- Ca3Sc2HfAs6 [C2/m]: HISS calculated band-gap energy 0.00 eV
- rhombohedral ordered In₀.₅Ga₀.₅P [R-3m], (11-20)-oriented surface, slab thickness = 6.0 Å: HISS+SOC calculated band-gap energy 0.72 eV [expt.: In0.5Ga0.5P (phase not stated): band gap 1.83 eV (p-type)]
- V4N3, (100) film, about 8 Å thick: hybrid DFT (HSE06) calculated band-gap energy 0.00 eV
- trigonal P [P-3m1], isolated sheet, 2-layer: DFT-LDA calculated band-gap energy 0.82 eV [expt.: P (black phosphorus, 3 layers, Cmce): optical gap 0.84 eV (few layers, 3 layers, 300 K, photoluminescence)]
- tetragonal Pt₅Al [P4/mmm]: r2SCAN+rVV10+SOC calculated band-gap energy 0.00 eV
- hexagonal LaRuIn [P-62m], (10-10)-oriented surface, slab thickness = 12.9 Å: hybrid DFT (HSE06) calculated band-gap energy 0.00 eV
- tetragonal TiMoCu [P4/nmm], (100)-oriented surface, slab thickness = 7.8 Å: hybrid DFT (HSE06) calculated band-gap energy 0.00 eV
- monoclinic Ba₄AuAg₂ [C2/m], (110)-oriented surface, slab thickness = 13.8 Å: DFT (PBEsol) calculated band-gap energy 0.00 eV
- cubic HfPtNiIn [F-43m], (110)-oriented surface, slab thickness = 4.5 Å: DFT (PBEsol) calculated band-gap energy 0.00 eV
- monoclinic Y₂NiF₈ [C2/m]: HSE03 calculated band-gap energy 5.91 eV
- tetragonal Ti₂Ni [I4/mcm]: HSEsol calculated band-gap energy 0.00 eV
- tetragonal BaMg₂PtAu [I4mm], (100)-oriented surface, slab thickness = 8.7 Å: HSEsol calculated band-gap energy 0.00 eV
- Ba2LaAg6 [P6/mmm], (10-10) surface, 21.6 Å film: HSE12s calculated band-gap energy 0.00 eV
- TlF, slab cut parallel to the (010) plane, ≈9 Å thick, Tl → K substitution at the outermost Tl sites: DFT (r2SCAN) calculated band-gap energy 4.03 eV
- HfCrRuAl [F-43m]: mBEEF calculated band-gap energy 0.42 eV
- rhombohedral ordered InP₀.₇₅As₀.₂₅ [R3m], (11-20)-oriented surface, slab thickness = 10.5 Å: DFT (r2SCAN) calculated band-gap energy 1.32 eV
- monoclinic Rh₂Cu₅ [C2/c], (001)-oriented surface, slab thickness = 10.0 Å: DFT-LDA calculated band-gap energy 0.00 eV
- Li2NiO2, (0001) film, about 10 Å thick, with Cu for the outermost Li: DFT (PBEsol) calculated band-gap energy 0.00 eV
- tetragonal Au₄In₂SnSb [I4/mmm], (100)-oriented surface, slab thickness = 8.4 Å: HISS calculated band-gap energy 0.00 eV
- monoclinic LaBS₃ [P2₁/m], (100)-oriented surface, slab thickness = 20.1 Å: hybrid DFT (HSE06) calculated band-gap energy 2.49 eV [expt.: bulk LaBS3 (Pna21): band gap 3.18 eV]
- tetragonal Mn₂Ga₃ [P4/m]: hybrid DFT (HSE06) calculated band-gap energy 0.00 eV
- Sc2Ti3Mn3P4 [Pmm2]: DFT (r2SCAN) (remark: doubtful) calculated band-gap energy 0.00 eV
- rhombohedral MgY₃N [R-3c], (10-10)-oriented surface, slab thickness = 3.9 Å: BEEF-vdW calculated band-gap energy 0.00 eV
- trigonal Hf₂SnSe₆ [P-31m]: HSE12 calculated band-gap energy 0.94 eV